Simulation summary

LiZn3 (space group Fm-3m)
functional: GGA-PBE
computed band-gap energy: 0.00 eV

InGa3O6 (space group Cm)
functional: r²SCAN
computed band-gap energy: 2.53 eV
measured: (In0.25Ga0.75)2O3 (alloy): band gap 4.55 eV (PLD film)

SbFeNi2O6 (space group R3), (0001) in-plane biaxial strain of +2%
functional: PET-OMat-S (machine-learned potential)
energy difference ΔE with respect to the unstrained lattice: 8.857 meV per atom
average of the two in-plane principal stresses (tension taken as positive): 6.387 GPa

Sn2SSe3, sheet
functional: GGA-PBEsol
remark: doubtful
electron affinity: 5.23 eV

Tc2Al (space group I4/mmm)
functional: GGA-PBEsol
lowest Γ-point phonon frequency excluding acoustic modes (imaginary reported as negative): 269.2 cm-1

InMnO3 (space group Pnma)
functional: GGA-PBEsol
theoretical density: 6.793 g/cm^3
average distance from each atom to its closest neighbor: 2.014 angstrom
lattice parameter along the a axis: 5.362 angstrom
b lattice parameter: 7.709 angstrom
lattice parameter c: 5.152 angstrom
mean Mn-site bond distance (CN = 6): 1.997 angstrom

IrCu3N (space group Pm-3m)
functional: SevenNet-0 (machine-learned potential)
polycrystalline shear modulus in the Voigt-Reuss-Hill approximation: 45.11 GPa
VRH Young's modulus: 125.6 GPa
elastic tensor component C11: 268.2 GPa
elastic tensor component C12: 155.3 GPa
elastic tensor component C44: 38.81 GPa
isotropic Poisson ratio (VRH): 0.392

H2HgSiO4 (space group Pm)
functional: GGA-PBEsol
atomic volume: 8.6 Å3/atom

Ru4Ni4Ge3Si5 (space group Pm)
functional: RPBE
density of states N(E) averaged over approximately E_F ± 0.4 eV: 0.330 states/eV per atom

PdNiGe (space group P4/nmm)
functional: BLYP
remark: doubtful: it includes the strain energy of another functional's geometry
formation energy: -0.22 eV/atom

ordered NiGe0.5Si0.5 (space group P21/m), (001) in-plane biaxial strain of -2%
functional: DFT-LDA
atomic volume: 11.8 Å3/atom

ScPt3 (space group Pm-3m), cell parameters taken from ScGa3
functional: MACE-MPA-0 (machine-learned potential)
polycrystalline shear modulus in the Voigt-Reuss-Hill approximation: 65.30 GPa
VRH Young's modulus: 169.3 GPa
elastic tensor component C11: 205.3 GPa
elastic tensor component C12: 105.0 GPa
elastic tensor component C44: 77.88 GPa
isotropic Poisson ratio (VRH): 0.296

In2AlAs3 (space group P3m1)
functional: r2SCAN+rVV10
remark: without LO-TO splitting
highest phonon wavenumber at q = 0 (without LO–TO splitting): 361 cm-1

LaBi3O8 (space group Cm), (100) in-plane biaxial strain of +1.5%
functional: r²SCAN
atomic volume: 15.2 Å3/atom

MoPF (space group P-6m2)
functional: DFT-LDA
remark: doubtful
density of states N(E) averaged over approximately E_F ± 0.2 eV: 1.060 states/eV per atom

HfTaW2Mo2 (space group Imm2)
functional: GGA-PBEsol
density of states N(E) averaged over approximately E_F ± 0.2 eV: 0.518 states/eV per atom

half-Heusler ScAuSn (space group F-43m)
functional: r²SCAN
atomic volume: 22.6 Å3/atom
measured: volume 22.04 Å³/atom (diffraction)

RuPdNi2Ge4 (space group Pm)
functional: r²SCAN
lattice parameter along the a axis: 5.651 angstrom
b lattice parameter: 3.263 angstrom
lattice parameter c: 6.258 angstrom
theoretical density: 8.858 g/cm^3
average distance from each atom to its closest neighbor: 2.405 angstrom
angle between the a and c axes of the conventional cell: 90.19 degrees

AlB3N4 (space group C2/m)
functional: HSE06@PBE
computed band-gap energy: 4.21 eV

KNa3NiO3 (space group Cc)
functional: PBE+U
net magnetic moment μ: 0.25 μB/atom

ordered Hf0.5Ti0.5Si (space group Pmc21), (001) in-plane biaxial strain of +4.5%
functional: PET-OMat-S (machine-learned potential)
energy difference ΔE with respect to the unstrained lattice: 50.04 meV per atom
average of the two in-plane principal stresses (tension taken as positive): 10.68 GPa

Pb2ZrSnO6 (space group P4mm), (110) in-plane biaxial strain of -0.5%
functional: GGA-PBEsol
atomic volume: 14.0 Å3/atom

InGa2N3 (space group R3), -2.4% biaxial strain in the (0001) plane
functional: GFN1-xTB (tight binding)
atomic volume: 13.8 Å3/atom

Ba2YMn3O8 (space group P4/mmm)
functional: PBE+U
atomic volume: 13.3 Å3/atom

InS (space group P-6m2), +3% biaxial strain in the (0001) plane, other dimensions held
functional: DFT-LDA
energy difference ΔE with respect to the unstrained lattice: 15.19 meV per atom
average of the two in-plane principal stresses (tension taken as positive): 3.036 GPa

Mg3Y2Bi4 (space group P-43m)
functional: r²SCAN
effective mass of electrons: 0.42 m₀

La2HfN2O2 (space group P-6m2)
functional: MACE-MPA-0 (machine-learned potential)
atomic volume: 16.4 Å3/atom

Sc2InAlN4 (space group Pmmm), (001) in-plane biaxial strain of +1.5%
functional: AM05
hole eff. mass (directional harmonic avg.): 0.297 m₀

HgZnSe2 (space group P3m1), +1% biaxial strain in the (0001) plane
functional: PET-OMAD-S (machine-learned potential)
atomic volume: 25.8 Å3/atom

ordered Sn0.5Si0.5O2 (space group C2), pressurized to 4.5 GPa
functional: GGA-PBE
lattice parameter along the a axis: 4.903 angstrom
b lattice parameter: 9.165 angstrom
lattice parameter c: 8.303 angstrom
theoretical density: 3.757 g/cm^3
average distance from each atom to its closest neighbor: 1.701 angstrom
d_min(Si–first shell): 1.616 angstrom

In3SbP2 (space group I-4m2), -0.5% biaxial strain in the (110) plane
functional: r²SCAN
energy difference ΔE with respect to the unstrained lattice: 0.370 meV per atom
average of the two in-plane principal stresses (tension taken as positive): -0.415 GPa

InBN2 (space group P-6m2)
functional: rev-vdW-DF2
remark: without LO-TO splitting
highest phonon wavenumber at q = 0 (without LO–TO splitting): 885 cm-1